| formula | space group | system | method | mean atomic volume [Å3/atom] | experiment |
|---|---|---|---|---|---|
| cubic lithium manganese telluride LiMn$_{2}$Te$_{4}$ | #227 | ferromagnetically ordered | GGA-PBE | 27.0 | - |
| rhombohedral C1 Si1 Sn2 | #160 | at 2 GPa | DFT-LDA | 18.6 | - |
| tetragonal potassium yttrium cadmium nitride KYCdN$_{2}$ | #115 | - | AM05 | 22.2 | - |
| orthorhombic ruthenium tetraboride | #58 | at 4 GPa | MACE-MPA-0 (machine-learned potential) | 8.0 | - |
| orthorhombic silica | #46 | - | GGA-PBEsol | 18.1 | SiO2 (P3221): volume 12.55 Å³/atom (diffraction) |
| hexagonal Al1 B1 N1 P1 | #187 | - | DFT-LDA | 12.4 | - |
| greenockite (cadmium sulfide) | - | - | PBE+D4 | 25.2 | volume 25.12 Å³/atom (diffraction) |
| scheelite hafnium germanate | - | - | SevenNet-0 (machine-learned potential) | 10.5 | volume 10.34 Å³/atom (diffraction) |
| hexagonal beryllium tantalum vanadium carbide Be$_{2}$TaVC$_{2}$ | #187 | (10$\bar{1}$0)-plane biaxial strain: +0.75% | GGA-PBE | 8.8 | - |
| zinc-blende aluminum phosphide | - | uniaxial [110] strain of -0.8% | r²SCAN | 20.5 | - |
| hexagonal potassium lithium selenide K$_{5}$LiSe$_{3}$ | #189 | at 2 GPa | GGA-PBE | 31.7 | - |
| tetragonal calcium zirconium tin oxide Ca$_{2}$ZrSnO$_{6}$ | #123 | at 2.5 GPa | rigid-ion Morse (force field) | 13.3 | - |
| orthorhombic Ge2 Pd1 Pt5 Si1 | #38 | at 3 GPa | r²SCAN | 14.9 | - |
| cubic bismuth monotelluride | #225 | (110)-plane biaxial strain: +0.5% | GGA-PBE | 34.5 | unstrained BiTe (Fm-3m): volume 33.85 Å³/atom (diffraction) |
| tetragonal copper dialuminide | #139 | - | MACE-MPA-0 (machine-learned potential) | 14.6 | CuAl2 (I4/mcm): volume 14.96 Å³/atom (diffraction) |
| cubic nickel | #225 | - | r²SCAN | 10.5 | volume 10.94 Å³/atom (diffraction) |
| monoclinic Hg4 Se3 Te1 | #8 | - | Stillinger-Weber (force field) | 29.5 | - |
| delafossite LuAgO$_{2}$ | - | uniaxial [11$\bar{2}$0] strain of +1.5% | PET-OMat-S (machine-learned potential) | 15.9 | - |
| tetragonal Ru-Rh-Al compound Ru$_{3}$RhAl$_{4}$ | #123 | P4/mmm-type order, 33% pairs of dissimilar atoms | GGA-PBEsol | 13.2 | - |
| CaMg2Bi2 | P-3m1 | - | r²SCAN | 30.3 | volume 29.76 Å³/atom (diffraction) |
| gahnite (zinc aluminate) | - | - | GGA-PBE | 9.8 | volume 9.46 Å³/atom (diffraction) |
| NbAs2 | I4/mmm | - | MACE-MPA-0 (machine-learned potential) | 16.9 | NbAs2 (C2/m): volume 18.01 Å³/atom (295 K, diffraction) |
| GaAlP2 | P-4m2 | - | r²SCAN | 20.4 | - |
| tetragonal lithium cadmium hydride LiCdH$_{2}$ | #123 | - | DFT-LDA | 11.0 | - |
| rhombohedral Cd5 Se1 Te4 | #160 | (0001)-plane biaxial strain: -2.4% | bond-order (force field) | 31.7 | - |
| trigonal cesium rubidium tin fluoride CsRbSnF$_{6}$ | #156 | (10$\bar{1}$0)-plane biaxial strain: -1% | GGA-PBEsol | 17.8 | - |
| tetragonal Ge2 Si1 Sn1 | #122 | - | GFN1-xTB (tight binding) | 25.2 | - |
| Ba3SrRu2O9 | P-3m1 | - | GGA-PBEsol | 14.2 | - |
| Zn2GaIn3O8 | R-3m | - | MACE-MPA-0 (machine-learned potential) | 12.6 | - |
| MnP-type CrP | Pnma | - | GGA-PBEsol | 11.7 | volume 12.47 Å³/atom (diffraction) |
| alpha-PbO2-type tin dioxide | #60 | - | PET-OMat-S+D3(BJ) (machine-learned potential) | 12.2 | SnO2 (P42/mnm): volume 11.91 Å³/atom (diffraction) |
| monoclinic scandium lutetium tantalum oxide ScLuTa$_{2}$O$_{8}$ | #3 | - | GGA-PBE | 12.4 | - |